DFT results

## sodium cadmium tin sulfide (Na2CdSnS4) (#82)
vdW-DF3-opt1 results
formation energy: -0.9 eV atom⁻¹

## Ga3P2As (#31)
r²SCAN results
remark: without LO-TO splitting
highest-frequency Γ mode without LO–TO splitting: 386 cm^-1

## RbPBr6 (#12)
GGA-PBEsol results
volume per atom: 34 Å³/atom

## SnKFI2 (#11)
r²SCAN+D3(BJ) results
remark: doubtful
electron effective mass: 0.81 m_0

## magnesium lanthanum mercury phosphide (Mg2LaHgP3) (#194), under uniaxial strain of +2.4% in the [11-20] direction
r²SCAN results
ΔE vs. the undeformed cell: 3.999 meV atom⁻¹
tension-positive uniaxial stress: 2.369 GPa

## ordered Ta1.5Nb2.5Pt (#38)
GGA-PBEsol results
formation energy: -0.2 eV atom⁻¹

## titanium gallium germanide (Ti4GaGe) (#123)
r²SCAN results
electron-phonon resistivity at 300 K: 50 micro-ohm cm

## C40 chromium disilicide
HSE results
calculated bandgap energy: 1.4 eV
lab value: band gap 0.35 eV (C40, thermal gap, resistivity and Hall effect)

## Ga4TeS3 (P3m1), -2.25% biaxial strain in the (0001) plane
r²SCAN+D3(BJ) results
remark: without LO-TO splitting
highest-frequency Γ mode without LO–TO splitting: 356 cm^-1

## Rh4Ti2SiGe (#65), -0.75% (001) biaxial strain
GGA-PBEsol results
cell length a: 5.504 angstrom
unit-cell edge length b: 7.038 angstrom
length of lattice vector c: 5.576 angstrom
ρ: 9.350 g cm⁻³
average distance from each atom to its closest neighbor: 2.628 angstrom
shortest Si nearest-neighbour distance: 2.623 angstrom

## LaZnSi (P-6m2)
PET-OMAD-S (machine-learned potential) results
minimum optical phonon frequency ω_min at the Γ point (imaginary modes negative): 78.11 cm^-1

## YFCl2 (#15)
r²SCAN results
calculated bandgap energy: 5.3 eV

## intermetallic TiNb (#227)
r²SCAN+rVV10 results
calculated bandgap energy: 0.0 eV

## Mg4Te3O (#215)
DFT-LDA results
minimum optical phonon frequency ω_min at the Γ point (imaginary modes negative): 47.99 cm^-1

## Cu2GeS2Te (#44)
mBJ results
calculated bandgap energy: 0.5 eV

## glaserite-type V2ScK3O8
BEEF-vdW results
volume per atom: 16 Å³/atom
lab value: volume 15.36 Å³/atom (293 K, diffraction)